Lattice constant c: calculated and measured

SrSbSe2F (P4/nmm): calculated: r2SCAN+D3(BJ) 14.3 Å; PBE+D3(BJ) 14.27 Å | experiment: 14.214 Å (powder diffraction)
NaAlTe2 (I4/mcm): calculated: DFT-PBEsol 6.778 Å; DFT (r2SCAN) 6.858 Å | experiment: 6.71 Å
Rb2CoF4 (I4/mmm): calculated: DFT (r2SCAN) 13.62 Å | experiment: 13.67 Å (K2NiF4 type)
Ce2SbO2 (I4/mmm): calculated: DFT-PBEsol 12.58 Å | experiment: 13.697 Å (diffraction)
9R Li (R-3m): calculated: DFT-PBEsol 22.44 Å; DFT (r2SCAN) 22.37 Å | experiment: 22.765 Å (20 K, diffraction)
Eu3Pt7B2 (R-3m): calculated: PBE+U 23.19 Å | experiment: 22.896 Å (293 K, diffraction)
LaCo9Si4 (I4/mcm): calculated: DFT-PBE 11.51 Å | experiment: 11.566 Å (tetragonal LaFe9Si4-type, single crystal, 300 K, single-crystal X-ray diffraction)
LaCoNb2O7Cl (P4/mmm): calculated: DFT (r2SCAN) 11.87 Å | experiment: 11.63 Å (295 K, powder X-ray diffraction)
Sc2Sb (P4/nmm): calculated: DFT (r2SCAN) 7.81 Å | experiment: 7.79 Å (Cu2Sb type); 7.814 Å (293 K, diffraction)
KTlO2 (R-3m): calculated: hybrid DFT (HSE06) 18.35 Å; DFT (r2SCAN) 18.3 Å; DFT-PBEsol 18.15 Å | experiment: 18.3 Å (α-NaFeO2 type)
DyCr6Ge6 (P6/mmm): calculated: DFT-PBE 8.316 Å | experiment: 8.277 Å (polycrystal, powder X-ray diffraction); 8.277 Å (neutron diffraction)
CeCuCd (P-62m): calculated: DFT-PBEsol 4.264 Å | experiment: 4.116 Å
2H-BaCoO3 (P63/mmc): calculated: DFT-PBEsol 4.705 Å; DFT (r2SCAN) 4.705 Å | experiment: 4.75 Å (powder X-ray diffraction); 4.752 Å (BaNiO3 type, X-ray diffraction); 4.763 Å (2H-BaNiO3 type)
kagome Fe3Sn2: calculated: hybrid DFT (HSE06) 20.63 Å; PBE0 20.61 Å; DFT (LDA) 19.09 Å | experiment: 19.845 Å (rhombohedral)
PuNi5 (P6/mmm): calculated: DFT-PBEsol 3.896 Å | experiment: 3.98 Å (CaZn5 type); 3.982 Å (CaZn5 type, Ni-rich limit)
LaIr3 (R-3m): calculated: PBE0 26.49 Å; hybrid DFT (HSE06) 26.38 Å; DFT-PBE 26.69 Å | experiment: 26.34 Å (rhombohedral PuNi3 type, hexagonal setting, diffraction)